Calculated properties

CaAg2GeS2Se2 (C2); DFT-PBEsol; calculated band gap Eg: 0.00 eV
ordered FeSbSe0.5S0.5 (P-1); mBJ; calculated band gap Eg: 0.75 eV
CaAgGe2 (Pnma); HISS; calculated band gap Eg: 0.00 eV
Ti3VC3 (Cmcm), (001)-oriented surface, 8.6 Å thin film; DFT-r2SCAN; calculated band gap Eg: 0.00 eV
ordered Zr0.5Ti0.5I2 (Cm), two-dimensional (2D) nanosheet, layer count 1; DFT (LDA); calculated band gap Eg: 0.26 eV
RaRhF6 (R-3m), (11-20) surface, 7.6 Å film; DFT-PBEsol; calculated band gap Eg: 0.00 eV
IrIn3 (Pnma); SCAN+rVV10; calculated band gap Eg: 0.00 eV [expt.: IrIn3 (P42/mnm): band gap 0 eV (metallic, no gap)]
Zr2NiCu (P2_1/m), (001)-oriented surface, 5.9 Å thin film; r2SCAN+rVV10+SOC; calculated band gap Eg: 0.00 eV
Bi2Sb3GaTe9 (Cm), two-dimensional (2D) nanosheet, layer count 1; rVV10; calculated band gap Eg: 0.24 eV
Zr2Co2Al (Immm), (010) surface, 10.4 Å film; DFT-r2SCAN; calculated band gap Eg: 0.00 eV
Ge3As2Sb (C2/m); HSE06+D3; calculated band gap Eg: 0.62 eV
LaZrPd2 (P4/mmm), (110)-oriented surface, 4.7 Å thin film; DFT-HSE06; calculated band gap Eg: 0.00 eV
Ba6Zn6Ge3SnSi2 (P-62m); SOGGA; calculated band gap Eg: 0.00 eV
Bi4TeSeS (P2_1/m); rev-vdW-DF2; calculated band gap Eg: 0.00 eV
LaRhPdP2 (P4/nmm), (100)-oriented surface, 4.2 Å thin film; DFT-PBEsol; calculated band gap Eg: 0.00 eV
CuAg3Al4O8 (R-3m); PBEsol+U; calculated band gap Eg: 1.61 eV
MgRuGa, (110) thin film, ~14 Å thick, outermost Ga replaced by In; DFT-PBEsol; calculated band gap Eg: 0.00 eV
Ca2PtO4 (Pbam); DSH; calculated band gap Eg: 3.87 eV
PbO2 (C2/m), (100)-oriented surface, 7.8 Å thin film; DFT-PBEsol; calculated band gap Eg: 0.58 eV [expt.: bulk PbO2 (β, P42/mnm): optical gap 1.7 eV]
Co2AuCuSn4 (P-3m1), (10-10)-oriented surface, 10.5 Å thin film; DFT-r2SCAN; calculated band gap Eg: 0.00 eV
Rb2K2CdP2 (R-3m), (11-20)-oriented surface, 8.7 Å thin film; r2SCAN+D3(BJ); calculated band gap Eg: 0.62 eV
Au9Sn (C2/m); HISS; calculated band gap Eg: 0.00 eV
Ba2MgAu (R3m), (11-20) surface, 9.5 Å film; DFT-r2SCAN; calculated band gap Eg: 0.00 eV
Pr2Pt2In (P4/mbm); PBEsol+SOC; calculated band gap Eg: 0.00 eV